DFT results

According to r²SCAN, BaEuAg2Cu2Ge4 in C222 (remark: without LO-TO splitting) has a top optical phonon of 217 cm⁻¹.
According to GGA-PBEsol, ScNi2Zn in P4/mmm (remark: without LO-TO splitting) has a top optical phonon of 295 cm⁻¹.
At the r2SCAN+D3(BJ) level, C3H5N3O4 in Cc (6 GPa) (remark: without LO-TO splitting) shows a top optical phonon of 3389 cm⁻¹. Measurements on C3H5N3O4 (Cc) at ambient pressure find a highest zone-centre phonon of 3142 cm⁻¹ (infrared).
At the PET-OMat-S (machine-learned potential) level, Sc2CuC2 in C2/m (remark: doubtful: it relaxed to a cell whose proportions differ from the given one's by over 8%; without LO-TO splitting) shows a top optical phonon of 616 cm⁻¹.
According to optPBE-vdW, Hf2OsAl3 in P6_3/mmc (remark: without LO-TO splitting) has a top optical phonon of 491 cm⁻¹.
At the HSE06+D3(BJ) level, C2H2N2S2 in Pbca (at 1.5 GPa) (remark: without LO-TO splitting) shows a top optical phonon of 3216 cm⁻¹.
According to SevenNet-0 (machine-learned potential), Ni3CuIn2 in P3m1 (remark: without LO-TO splitting) has a top optical phonon of 270 cm⁻¹.
At the PET-OMAD-S (machine-learned potential) level, BaCaMg4P4 in Cmmm (remark: without LO-TO splitting) shows a top optical phonon of 388 cm⁻¹.
At the PET-OMat-S+D3(BJ) (machine-learned potential) level, C8H6F3NO in P-1 (at 4.5 GPa) (remark: without LO-TO splitting) shows a top optical phonon of 3329 cm⁻¹.
At the vdW-DF3-opt2 level, AlB2-type magnesium diboride in P6/mmm (remark: without LO-TO splitting) shows a top optical phonon of 684 cm⁻¹.
At the MACE-MPA-0 (machine-learned potential) level, MgPb5Se6 in R32 (remark: without LO-TO splitting) shows a top optical phonon of 197 cm⁻¹.
According to HSE, SrLi2Au2Al2 in R-3m (remark: without LO-TO splitting) has a top optical phonon of 349 cm⁻¹.
According to MACE-MPA-0 (machine-learned potential), Pd12AuSn3 in P4/mmm (remark: without LO-TO splitting) has a top optical phonon of 186 cm⁻¹.
According to MACE-MPA-0 (machine-learned potential), Sc4CoPt2Pd in R-3m (remark: without LO-TO splitting) has a top optical phonon of 234 cm⁻¹.
According to HSE, Sc3Sb2Te in P-3m1 (remark: without LO-TO splitting) has a top optical phonon of 223 cm⁻¹.
At the PET-OMat-S (machine-learned potential) level, Na4GaCl5 in C2/m (remark: without LO-TO splitting) shows a top optical phonon of 190 cm⁻¹.